DFT results

1. orthorhombic Mg2InPN4 (Pmn2_1), Ge(In), 1 in 8: HSE06 theoretical widest gap near the Fermi level 2.077 eV, theoretical gap between filled and empty levels 0.705 eV, net spin moment of the cell 1 μB, largest spin moment on one atom 0.117 μB
2. Mn2CuAs2O8 (P-1), neutral O vacancy (site 4 of 4), 26-atom cell: r2SCAN net spin moment of the cell 22 μB, largest spin moment on one atom 4.351 μB
3. trigonal Ag2Mn2TiSe6 (P-31m): r2SCAN volume 21 Å³ per atom
4. tetragonal YScRhPt (P4mm): optB86b-vdW density of states within about 0.4 eV of the Fermi level 0.572 states/eV per atom
5. trigonal Zr3MoAl2N2 (P3m1): HSE06 density of states within about 0.2 eV of the Fermi level 0.295 states/eV per atom
6. tetragonal VW2Si6 (I4/mmm), Mn(V), 1 in 4: PBEsol substitution energy 0.3 eV
7. orthorhombic ordered MnNi5Al1.5Ga0.5 (Amm2): PBEsol volume 11 Å³ per atom
8. orthorhombic ordered Hf0.5Ti0.5WO4 (Cmm2), H(i)^×, 24-atom cell, from the pure elements: PBEsol formation energy 0.8 eV
9. hexagonal MgCo6SbAs3 (P-6m2): PBEsol+DMFT largest lasting moment of a d shell in the paramagnet 0.336 μB, largest instantaneous moment of a d shell 1.442 μB
10. hexagonal MnFe6Ge6 (10-11) surface (P6/mmm), 11.3 Å film: PBEsol magnetic moment 1.1 μB per atom
11. monoclinic AgCdGaTe3 (Cm), Pb(Ag), 1 in 6: HSE06 theoretical widest gap near the Fermi level 0.785 eV, theoretical gap between filled and empty levels 0.000 eV
12. alpha-tin monoxide (P4/nmm), P(Sn), 1 in 16: rev-vdW-DF2 substitution energy 1.1 eV
13. orthorhombic PtNi3B2 (Fmm2): r2SCAN lattice constant a 4.425 Å, lattice constant b 7.168 Å, lattice constant c 7.226 Å, density 11.38 g/cm³, mean distance to the nearest neighbour 2.152 Å, mean distance from Pt to its 15 nearest neighbours 2.547 Å
14. Ga2AlN2As (Imm2), (100) surface, 3.4 Å film: HSE06 theoretical band gap 1.0 eV
15. orthorhombic Ta2W (110) surface (Cmcm), 9.4 Å film: r2SCAN+SOC theoretical band gap 0.0 eV
16. Co7Cu (Fm-3m), neutral Co-on-Cu antisite, 32-atom cell: LDA density of states within about 0.4 eV of the Fermi level 1.270 states/eV per atom, spin polarisation near the Fermi level -58.34 %, net spin moment of the cell 45.45 μB, largest spin moment on one atom 1.596 μB
17. tetragonal Y4ScS4 (110) surface (I4/m), 11.9 Å film: r2SCAN surface energy 1.1 J/m²
18. Y4Co2Pd (C2/m): r2SCAN-L density of states within about 0.4 eV of the Fermi level 0.608 states/eV per atom
19. tetragonal SrZn2P2 (I4/mmm), Ag(Zn), 1 in 10: vdW-DF2 theoretical widest gap near the Fermi level 0.218 eV, theoretical gap between filled and empty levels 0.000 eV; vs measured: undoped SrZn2P2 (P-3m1): band gap 1.7 eV (powder, diffuse reflectance)
20. orthorhombic Zr3SnN (100) surface (Cmcm), 6.9 Å film: PET-OMAD-S (machine-learned potential) surface energy 2.0 J/m²
21. Nb2Pt2Se3STe4, sheet: LDA (remark: doubtful: the cells may differ in a second way, such as a distortion that only some of them made, so their differences needn't come from the stated change) density of states within about 0.4 eV of the Fermi level 0.498 states/eV per atom
22. rhombohedral Pd3Cu4 (R-3): r2SCAN (remark: doubtful) density of states within about 0.4 eV of the Fermi level 0.460 states/eV per atom
23. orthorhombic Ge3Si6C (Imm2), C(Ge)^× (site 2 of 3), 50-atom cell: GFN1-xTB (tight binding) density of states within about 0.4 eV of the Fermi level 0.095 states/eV per atom
24. tetragonal TaWMo2 (110) surface (P4/mmm), 9.0 Å film: r2SCAN density of states within about 0.2 eV of the Fermi level 0.720 states/eV per atom
25. monoclinic InRhBr6 (C2): optB86b-vdW (remark: doubtful) hole mass (harmonic mean over directions) 2.069 m_e
26. Ti3Mo2Al (P4/mmm), (110) surface, 9.1 Å film: EAM (force field) surface energy 1.5 J/m²
27. ferruccite (sodium tetrafluoroborate), (100) face, 3.4 Å film: optB88-vdW surface energy 0.3 J/m²
28. FePt2 (I41/amd), (001) surface, 5.7 Å film: r2SCAN magnetic moment 1.4 μB per atom
29. cubic TaFe4Au (F-43m), V(Au)^×, 24-atom cell: optPBE-vdW density of states within about 0.4 eV of the Fermi level 0.964 states/eV per atom, spin polarisation near the Fermi level -20.70 %, net spin moment of the cell 25.64 μB, largest spin moment on one atom 1.891 μB
30. orthorhombic MnNiGe (Pnma), (010) surface, 3.6 Å film: PBEsol surface energy 1.9 J/m²
31. Ca2LaN2 (R-3m), (11-20) surface, 7.4 Å film: r2SCAN theoretical band gap 0.0 eV
32. monoclinic Al5NAs4 (010) surface (Cm), 7.7 Å film: LDA ionization energy 5.4 eV